| Compound | Symmetry | Case | Theory | Remark | Calculated Eg [eV] | lab value |
|---|---|---|---|---|---|---|
| B2 ruthenium aluminide | - | +0.5% biaxial strain in the (110) plane | HSE | - | 0.00 | unstrained RuAl (Pm-3m): band gap 0 eV (metallic, no gap) |
| AsIr₄Sb₃Se₄ | #146 | - | GGA-PBEsol | - | 0.90 | - |
| half-Heusler AuScSn | - | at 4 GPa | HSE | - | 0.34 | - |
| S₂Sb | #12 | +1% biaxial strain in the (001) plane, other dimensions held | SCAN+rVV10 | - | 1.00 | - |
| AuCuIn₂O₄ | #187 | at 4 GPa | HISS | - | 2.07 | - |
| gallium(III) nitride (GaN) | #136 | - | optB88-vdW | - | 1.88 | GaN (phase not stated): band gap 3.4 eV (direct, approximate) |
| CoIn₂O₈Rh | #2 | - | HSE | - | 0.00 | - |
| LiHgBiF6 | P3 | - | HISS | - | 5.50 | - |
| As₃Cd₂CsMg₂ | #99 | - | HSE | - | 1.65 | - |
| magnesium telluride (MgTe) | #216 | +6.75% shear strain between [001] and [110] | GGA-PBEsol | - | 2.09 | unstrained MgTe (F-43m): band gap 3.6 eV |
| YGa2Cu3O6 | C2/m | - | r²SCAN | - | 1.60 | - |
| Br₄Cu₂KLi | #23 | -1% uniaxial strain along [010] | HSE | - | 3.43 | - |
| GeSe2O6 | P21/c | -0.5% biaxial strain in the (100) plane | HSE | - | 5.84 | unstrained GeSe2O6 (P21/c): band gap 5.27 eV (powder, optical diffuse reflectance) |
| WC-type hafnium monosulfide | - | +1.2% biaxial strain in the (11-20) plane | LDA (VWN) | - | 0.00 | - |
| Ta4GaInC2 | P-6m2 | on the lattice of Ta4GaAlC2 | GGA-PBEsol | - | 0.00 | - |
| ordered GaP₀.₂₅As₀.₇₅ | #115 | - | DFT-LDA | - | 0.80 | GaP0.25As0.75 (alloy, F-43m): band gap 1.72 eV (film, photoluminescence) |
| Ag₄Pd₄Pt | #139 | +2% uniaxial strain along [001] | HSE | - | 0.00 | - |
| Cu₅Rh | #65 | +3.6% shear strain between [100] and [001] | HSE12s | - | 0.00 | - |
| Fr2AsOCl4F | I4mm | -1.6% uniaxial strain along [001] | HSE | - | 3.56 | - |
| Ag₂LiNbS₄ | #111 | - | GGA-PBEsol | - | 1.47 | - |
| IrRh₂Si₂ | #12 | - | HSE | - | 0.00 | - |
| CN₂Ta₂Zr | #6 | - | HSE | - | 0.00 | - |
| PtCl3I | C2/m | +2.4% biaxial strain in the (001) plane, other dimensions held | TASK | - | 0.78 | - |
| hexagonal cesium vanadium trichloride | #194 | - | DFT-LDA | not the ground state | 0.00 | - |
| MgCdS2 | P3m1 | - | TASK | - | 3.62 | - |
| As₂F₂O₆Ti | #164 | - | HISS | - | 5.16 | - |
| In₂S₃Sb₂Se₃ | #160 | -2% biaxial strain in the (0001) plane | r2SCAN+D3(BJ) | - | 1.03 | - |
| IrSe₄Sn | #12 | +1.6% biaxial strain in the (100) plane | r²SCAN | - | 0.00 | - |
| LiNaS₄V₂ | #164 | - | TASK | - | 0.61 | - |
| vanadium monoselenide (VSe) | #187 | - | BEEF-vdW | - | 0.00 | - |
| NbO₄W | #6 | - | HSE06+D3(BJ) | - | 0.00 | - |
| MnP-type nickel monosilicide | #62 | -1% biaxial strain in the (100) plane | HSE | - | 0.00 | unstrained NiSi (Pnma): band gap 0 eV (metallic, no gap) |